Simulation summary

Formula & Symmetry & Case & experimental value & Theory & Result \\
\hline
trigonal TaNbW$_2$Co$_8$ & P3m1, no. 156 & uniaxial strain ∥ [1$\bar{1}$00]: -4.5%, transverse dimensions constant & - & WC & theoretical band gap 0.00 eV \\
rhombohedral CoAgSn$_6$ & R$\bar{3}$, no. 148 & - & - & r2SCAN meta-GGA & bulk modulus 61 GPa \\
Gd2O3 & P-4m2 & - & Gd2O3 (Ia-3): volume = 15.80 Å³/atom (293 K, diffraction) & SevenNet-l3i5 (machine-learned potential) & volume 16.6 Å³/atom \\
monoclinic ReSnTeS$_2$Se & Cm, no. 8 & - & - & HISS & density of states within about 0.4 eV of the Fermi level 0.264 states/eV per atom \\